[DFT (r2SCAN)] Ga6Ca2SiGe (space group Amm2, No. 38): theoretical electronic band gap = 0.00 eV
[GAM] YSeF (space group P2_1/m, No. 11), P replacing Se (site 1 of 4), dopant: P, 6.25%: cell spin magnetic moment = 1.001 μB, largest on-site spin moment = 0.325 μB
[hybrid DFT (HSE06)] MnC6N6H8O2 (space group C2/m, No. 12), neutral vacancy on the H sublattice (site 2 of 3), calculated in a cell of 46 atoms: theoretical largest E_g near the Fermi energy = 2.590 eV, theoretical highest occupied to lowest unoccupied eigenvalue gap = 2.590 eV, cell spin magnetic moment = 9 μB, largest on-site spin moment = 4.429 μB
[DFT (PBEsol)] AlMn (space group Pm-3m, No. 221), Zn replacing Al, 1-in-16 replacement: electronic density of states near the Fermi level (within about 0.4 eV) = 0.948 states/eV per atom, spin polarisation near the Fermi level = -73.70 %, largest on-site spin moment = 2.018 μB
[PET-OMAD-S (machine-learned potential)] K2SiP2 (space group Ibam), Ge substituting for Si, 1 in 6: substitution energy = 0.61 eV
[DFT-LDA] SnZnCs2Te4 (space group I-42m, No. 121), (100) surface, 18.0-Å-thick slab (remark: doubtful: it includes the strain energy of another functional's geometry): surface energy = 0.23 J/m2
[DFT (PBEsol)] InKTe2 (space group I4/mcm, No. 140): atomic volume = 33.3 Å^3/atom [experimental value: volume 33.53 Å³/atom (diffraction)]
[DFT (r2SCAN)] Na3VBr6 (space group C2), (100) surface, 6.7 Å film (remark: doubtful: the cells may differ in a second way, such as a distortion that only some of them made, so their differences needn't come from the stated change): ionisation energy = 6.05 eV
[LAK] GaBN2 (space group Amm2, No. 38): electron band mass = 0.56 m₀
[DFT (r2SCAN)] Rb2TeBr4I2 (space group I4/m, No. 87), neutral vacancy on the I sublattice, calculated in a cell of 36 atoms: cell spin magnetic moment = 1 μB, largest on-site spin moment = 0.347 μB
[RPA@r²SCAN] CdSiO3 (space group R-3, No. 148): E_form = -2.25 eV/atom [experimental value: CdSiO3 (monoclinic, P21/c): formation enthalpy -1189 kJ/mol (298 K)]
[DD-r²SCANH] Sc5Ga3N8 (space group P2/m), In substituting for Ga (site 2 of 2), 1 in 6: theoretical largest E_g near the Fermi energy = 2.367 eV, theoretical highest occupied to lowest unoccupied eigenvalue gap = 2.367 eV
[DFT (r2SCAN)] Al3Co4Ta (space group I4/mmm, No. 139): E_form = -0.51 eV/atom
[DFT-LDA] NbHg2F6 (space group P-31m, No. 162), neutral vacancy on the F sublattice, calculated in a cell of 27 atoms: electronic density of states near the Fermi level (within about 0.4 eV) = 0.039 states/eV per atom
[DFT (PBEsol)] V3Ga2 (space group P4/mbm), (100) surface, 13.0 Å film: work function Φ = 4.46 eV
[PBEsol+D4] Al2Ga4P3Sb3 (space group Pm, No. 6): theoretical highest occupied to lowest unoccupied eigenvalue gap = 0.085 eV
[DFT (PBEsol)] MoZnF6, Nb replacing Mo in a sheet, 1-in-4 replacement: cell spin magnetic moment = 7 μB, largest on-site spin moment = 1.369 μB
[SevenNet-l3i5 (machine-learned potential)] Mo2CeCSi2 (space group P4/mmm, No. 123), As replacing Si, 1-in-8 replacement: substitution energy = -0.23 eV
[DFT (PBEsol)] Al2IrLa (space group Cmcm, No. 63): electronic density of states near the Fermi level (within about 0.2 eV) = 0.605 states/eV per atom
[hybrid DFT (HSE06)] Ni6Fe5Ge (space group Immm, No. 71) (remark: doubtful: it includes the strain energy of another functional's geometry): E_form = -0.17 eV/atom
[r²SCAN+rVV10] clinoenstatite-type MgGeO3: theoretical largest E_g near the Fermi energy = 3.452 eV, theoretical highest occupied to lowest unoccupied eigenvalue gap = 3.452 eV [experimental value: MgGeO3 (Pbca): optical gap 5.68 eV (polycrystal, 295 K, diffuse reflectance)]
[hybrid DFT (HSE06)] Al3Ru2 (space group I4/mmm, No. 139), Li replacing Ru, 1-in-18 replacement: electronic density of states near the Fermi level (within about 0.4 eV) = 0.199 states/eV per atom
[DFT (r2SCAN)] LaAuSb (space group P63/mmc), As substituting for Sb, 1 in 12: substitution energy = -0.02 eV
[rVV10] SnPb2S3, slab model of the (100) surface, film thickness ~8 Å, {110}-oriented with respect to the parent cubic axes: CBM depth below vacuum = 3.57 eV
[DFT (r2SCAN)] Bi4Si3O12 (space group I-43d, No. 220), Pd replacing Si, 1-in-6 replacement: avg. dopant–NN distance (4 neighbors) = 1.927 angstrom, change in cell volume per atom = 1.046 %
[DFT (r2SCAN)] VCr5W2 (space group C2): crystallographic density D_x = 11.05 g/cm³, ⟨d_NN⟩ = 2.517 angstrom, a = 5.104 angstrom, lattice parameter b = 8.293 angstrom, unit-cell parameter c = 5.113 angstrom, interaxial angle β in the conventional cell = 109.5 deg
[rSCAN] RbSnCl3 (space group P21/m), (100) surface, 10.9 Å film: CBM depth below vacuum = 2.52 eV
[MACE-MPA-0 (machine-learned potential)] Pd5Pt (space group C2/m, No. 12): Voigt–Reuss–Hill shear modulus = 52.20 GPa, Hill Young's modulus E_H = 141.5 GPa, ν (Hill average) = 0.355, polycrystalline longitudinal elastic wave velocity v_l = 4.226 km s⁻¹, S-wave velocity of the polycrystalline material = 2.002 km s⁻¹, θ_D^el = 269.2 K
[hybrid DFT (HSE06)] Zn2Au2Sr (space group I4/mmm, No. 139), (100) surface, 4.2-Å-thick slab: electronic density of states near the Fermi level (within about 0.2 eV) = 0.364 states/eV per atom
[DFT-LDA] Ti3Co4Cu (space group R-3m), neutral Cu-on-Ti antisite (8-fold site), 32-atom cell: electronic density of states near the Fermi level (within about 0.4 eV) = 0.678 states/eV per atom
[DFT (r2SCAN)] Na15Rb2CsAs6 (space group P31m, No. 157): crystallographic density D_x = 2.598 g/cm³, ⟨d_NN⟩ = 3.015 angstrom, a = 8.761 angstrom, unit-cell parameter c = 10.56 angstrom, mean nearest-neighbour (NN) distance of rubidium for a coordination number of 11 = 3.723 angstrom, mean nearest-neighbour (NN) distance of cesium for a coordination number of 11 = 3.763 angstrom
[hybrid DFT (HSE06)] ZnCoRuTa (space group F-43m, No. 216) (remark: doubtful: it includes the strain energy of another functional's geometry): E_form = -0.30 eV/atom